First-principles data

MgHgS2 (space group R3m) was studied in PET-MAD-S 1.6 (machine-learned potential), where its average volume per atom equals 24.4 Å3/atom.

Within WC, MgCu2O4 (space group I4_1/a) (external pressure of 3 GPa) is found to have an average volume per atom of 9.5 Å3/atom.

SiO2 (space group P6_222) (-0.5% uniaxial deformation along [0001]) was studied in PBE, where its average volume per atom equals 14.0 Å3/atom. Measurements on unstrained SiO2 (P6222) find a volume of 13.23 Å³/atom (diffraction).

Within PBEsol, CuAsF4 (space group Cmmm) (external pressure of 8 GPa) is found to have an average volume per atom of 12.1 Å3/atom.

Within rev-vdW-DF2, AuBiSe2 (space group P3m1) is found to have an average volume per atom of 29.9 Å3/atom.

MgSnN2 (space group P3m1) was studied in PBE+D3(BJ), where its average volume per atom equals 14.0 Å3/atom.

CoAuIn4 (space group R-3m) ((10-10) plane strained biaxially by -2.4%) was studied in CHGNet 0.3.0 (machine-learned potential), where its average volume per atom equals 21.8 Å3/atom.

Within PBE, Ba4PbTi5O15 (space group P4/mmm) is found to have an average volume per atom of 12.9 Å3/atom.

Within PBEsol, LiBeSb (space group P63mc) is found to have an average volume per atom of 16.6 Å3/atom. Experimentally, it has a volume of 16.78 Å³/atom (diffraction).

LaLuAl2O6 (space group P2_1/c) was studied in PBEsol, where its average volume per atom equals 12.7 Å3/atom.

Within r2SCAN+D3(BJ), TaNbW2S8 (space group P1) (-2% biaxial strain in the (100) plane) is found to have an average volume per atom of 18.0 Å3/atom.

gamma-InSe (space group R3m) (+1.6% uniaxial strain along [11-20]) was studied in PBE+D3(BJ), where its average volume per atom equals 29.5 Å3/atom.

beta-AgAlO2 ((010) plane strained biaxially by +1.2%) was studied in MACE-MPA-0 (machine-learned potential), where its average volume per atom equals 13.4 Å3/atom. In the lab, unstrained AgAlO2 (Pna21) shows a volume of 12.73 Å³/atom (diffraction).

Within PBEsol, D019 Ti3Sn (space group P6_3/mmc) (external pressure of 6 GPa) is found to have an average volume per atom of 16.6 Å3/atom.

Within r2SCAN, PdPt2Co3O6 (space group C2/m) (at 16 GPa) is found to have an average volume per atom of 9.7 Å3/atom.

Hf2Ti2C3N (space group R-3m) (-3% uniaxial deformation along [0001]) was studied in PET-OMAD-S (machine-learned potential), where its average volume per atom equals 10.7 Å3/atom.

Zr2Ti2NbN5 (space group Immm) ((100) plane strained biaxially by +1.5%) was studied in MACE-MPA-0 (machine-learned potential), where its average volume per atom equals 11.2 Å3/atom.

Cs2PtAuO6 (space group Fm-3m) (external pressure of 5 GPa) was studied in PET-OMat-S (machine-learned potential), where its average volume per atom equals 14.8 Å3/atom.

Within SevenNet-0 (machine-learned potential), Li4Pd3AuPb4 (space group C222) is found to have an average volume per atom of 21.5 Å3/atom.

hexagonal PtSn (-1% uniaxial deformation along [0001]) was studied in r2SCAN, where its average volume per atom equals 20.3 Å3/atom. In the lab, unstrained PtSn (P63/mmc) shows a volume of 19.81 Å³/atom (diffraction).

Within MACE-MPA-0 (machine-learned potential), NdCrO3 (space group Pm-3m) (remark: not the ground state) is found to have an average volume per atom of 11.9 Å3/atom. In experiments on it, the volume is 11.77 Å³/atom (diffraction).

PbCdSSe (space group P4/mmm) was studied in PBEsol, where its average volume per atom equals 24.2 Å3/atom.

Within MACE-MPA-0 (machine-learned potential), ReMoO5 (space group Cc) (-1% biaxial strain in the (100) plane) is found to have an average volume per atom of 12.0 Å3/atom.

cubic BaTiO3 (space group Pm-3m) was studied in SevenNet-l3i5 (machine-learned potential), where its average volume per atom equals 13.1 Å3/atom. When BaTiO3 (Pm-3m) is measured, the volume is 12.89 Å³/atom (diffraction).

Sc3AlN4 (space group P-6m2) was studied in PET-MAD-S 1.6 (machine-learned potential), where its average volume per atom equals 12.5 Å3/atom.

Within Stillinger-Weber (force field), Hg6S3Se2Te (space group Cm) is found to have an average volume per atom of 27.4 Å3/atom.

Within GFN1-xTB (tight binding), Ga3Al5As8 (space group P3m1) ((11-20) plane strained biaxially by -1.2%) is found to have an average volume per atom of 22.2 Å3/atom.

CdZnSeTe (space group R3m) was studied in PBEsol, where its average volume per atom equals 22.5 Å3/atom.

Within PET-MAD-S 1.6+D3(BJ) (machine-learned potential), ferroelectric LiNbO3 (-1.2% uniaxial deformation along [0001]) is found to have an average volume per atom of 10.3 Å3/atom. In the lab, unstrained LiNbO3 (R3c) shows a volume of 10.55 Å³/atom (diffraction).

Ge3Sn (space group P-3m1) (+1.6% biaxial strain in the (0001) plane) was studied in PBE, where its average volume per atom equals 27.6 Å3/atom.

Within SevenNet-0 (machine-learned potential), Zr3O (space group R32) (-1% uniaxial deformation along [11-20]) is found to have an average volume per atom of 18.2 Å3/atom. As measured, unstrained Zr3O (R-3c) has a volume of 17.83 Å³/atom (diffraction).

Within PBEsol, Mn3Fe3Ni4 (space group P4/mmm) (+1.2% uniaxial deformation along [110]) (remark: doubtful) is found to have an average volume per atom of 10.6 Å3/atom.